* B4 MgS: revTPSS cell volume per atom 22.9 Å3/atom; vs measured: MgS (Fm-3m): volume = 17.61 Å³/atom (diffraction)
* Cd3 Te5 Zn2 (space group Imm2): PBEsol transverse acoustic velocity v_T in polycrystalline form 1.724 km s⁻¹, Debye temperature from elastic constants 182.2 K